First-principles data

| compound | symmetry | case | experimental value | functional | remark | V/N [Å³ per atom] |
|---|---|---|---|---|---|---|
| SnGe | I4̄m2, no. 119 | +3.6% uniaxial strain along [110] | - | GFN1-xTB (tight binding) | - | 20.2 |
| HfTi2TaSi8 | Pm | at 8 GPa | - | DFT (PBEsol) | - | 13.9 |
| TiZr₃N₄ | Pmmm, no. 47 | -0.8% biaxial strain in the (010) plane | - | DFT (PBE) | - | 11.4 |
| fluorite TiO₂ | Fm3̄m, no. 225 | at 6 GPa | TiO2 (P42/mnm) at ambient pressure: volume 10.41 Å³/atom (diffraction) | DFT (PBE) | - | 9.2 |
| Ga2Al2PAs3 | R3m | - | - | DFT (PBE) | - | 22.9 |
| MnS | R-3m | -0.8% uniaxial strain along [0001] | unstrained MnS (F-43m): volume 21.95 Å³/atom (diffraction) | WC | - | 16.2 |
| Sn₄As₃ | R3̄m, no. 166 | - | volume 24.76 Å³/atom (diffraction) | DFT (PBEsol) | - | 24.7 |
| 1T-RhTe2 | P-3m1 | -2.4% biaxial strain in the (0001) plane | unstrained RhTe2 (Pa-3): volume 22.27 Å³/atom (diffraction) | r2SCAN+rVV10 | - | 23.7 |
| GeSiS4 | I-4 | +1.2% uniaxial strain along [110] | - | DFT (PBE) | - | 24.5 |
| AgInO | Cmme, no. 67 | - | - | DFT (PBE) | doubtful: it relaxed to a cell whose proportions differ from the given one's by over 8% | 20.7 |
| Mo₂HfN₃ | P6̄m2, no. 187 | +2.4% biaxial strain in the (0001) plane | - | PET-MAD-S 1.6 (machine-learned potential) | - | 11.0 |
| AgLi₂Sb | Cmcm, no. 63 | - | AgLi2Sb (F-43m): volume 17.83 Å³/atom (diffraction) | PET-MAD-S 1.6 (machine-learned potential) | - | 20.7 |
| NiPdGe | P4/nmm, no. 129 | - | - | MACE-MPA-0 (machine-learned potential) | - | 14.0 |
| Ni₂PtPdCo₂ | P3m1, no. 156 | -0.8% uniaxial strain along [0001] | - | SevenNet-0 (machine-learned potential) | - | 12.6 |
| CrB-type YGe | - | - | - | DFT (PBE) | - | 22.9 |
| AgNaO | I4/mmm, no. 139 | - | volume 17.43 Å³/atom (diffraction) | DFT (r2SCAN) | - | 17.0 |
| WMoN2 | P3m1 | - | - | DFT (PBE) | - | 11.8 |
| InTiP₂ | P4/mmm, no. 123 | - | - | DFT (r2SCAN) | - | 18.5 |
| InGa3O6 | Cm | +2.25% uniaxial strain along [010] | - | DFT (PBE) | - | 12.0 |
| Sn₂GeSiO₈ | Pmmm, no. 47 | - | - | rigid-ion Morse (force field) | - | 10.4 |
| GaIn₂ | Fmmm, no. 69 | Fmm2 order | - | DFT (LDA) | - | 22.3 |
| Gd2CuO4 | I4/mmm | - | volume 12.75 Å³/atom (diffraction) | MACE-MPA-0 (machine-learned potential) | - | 13.0 |
| ZrGeO₄ | Cmmm, no. 65 | - | ZrGeO4 (I41/a): volume 10.41 Å³/atom (diffraction) | SevenNet-0 (machine-learned potential) | - | 11.5 |
| W₂S₃Se | Cm, no. 8 | -1% biaxial strain in the (100) plane | - | PET-OMAD-S+D3(BJ) (machine-learned potential) | - | 16.8 |